Simulation summary

* Cu3Mg2SbO6 (space group C2/m): r2SCAN net spin moment 0.00 μB/atom
* NiB (nickel boride) (space group Cmcm): r2SCAN net spin moment 0.00 μB/atom
* cristobalite-type PON (space group I2₁2₁2₁): PBEsol formation energy from the elements -1.23 eV per atom; vs experimental value: PON (alloy, I-42d): formation enthalpy -371.7 kJ/mol (298 K, high-temperature solution calorimetry in sodium molybdate melt)
* Ta₃BeB₅ (tantalum beryllium boride) (space group R32): r2SCAN net spin moment 0.00 μB/atom
* Os₃Au/Os(0001) under −1.5% strain at 62 °C and 10000 Pa: RPBE min. ΔEex with the 2nd layer 2.37 eV, activation energy for O + H 1.65 eV, E_act for OH + H 0.93 eV
* Si: the Si(001) surface with 2 Cl and 2 Ge added, structure 27b65d: our DFT code (PBEsol) energy change from the start -0.20 eV
* Cd displaced from its lattice site in GaN at −2% strain: PBEsol Born-Oppenheimer dynamics with relativistic knock-on kinematics minimum incident electron energy to displace an atom 597 keV
* 30 nm P-doped Ge (2×10¹⁹ cm⁻³) on Ga-doped Ge (1×10¹⁷ cm⁻³), annealed at 600 °C for 10000 s: VASP (PBE) active dopant concentration at the surface 1.98 10¹⁹ cm⁻³
* SrPtP (strontium platinum phosphide) (space group P2₁3): r2SCAN V/N 21.8 Å³/atom
* Ti2VB2C2 (space group R3m), (10-17) surface: PET-MAD, on a structure that it relaxed and DFT didn't Cl adsorption energy from a machine-learned potential (structure relaxed with the same potential) -2.07 eV, ΔE_ads of OH (ML potential for both geometry optimisation and energy) -1.84 eV, ΔE_Cl* − ΔE_OH* (ML potential, structure optimized with the same potential) -0.23 eV
* AgTaS₃ (silver tantalum sulfide) (space group Cmcm): r2SCAN ρ 6.86 g/cc, ΔE vs. competing phases 0 meV atom⁻¹, E_coh 4.74 eV per atom, density of states at the Fermi level 0.01 per eV per atom; vs experimental value: AgTaS3 (phase not stated): density 6.82 g/cm³ (orthorhombic, layered)
* RuIrP (ruthenium iridium phosphide) (space group Pnma): r2SCAN formation energy from the elements -0.47 eV per atom
* intermetallic Y₂NiRu (space group Fm3̄m): r2SCAN calculated E_gap 0.00 eV
* TlYTe2 (space group R-3m): r2SCAN+rVV10 net spin moment 0.00 μB/atom
* PrNiP₂ (praseodymium nickel phosphide) (space group I4̄m2): r2SCAN V/N 17.9 Å³/atom
* TlZnCl₃ (thallium zinc chloride) (space group P6₃/mmc): r2SCAN+rVV10 calculated E_gap 3.65 eV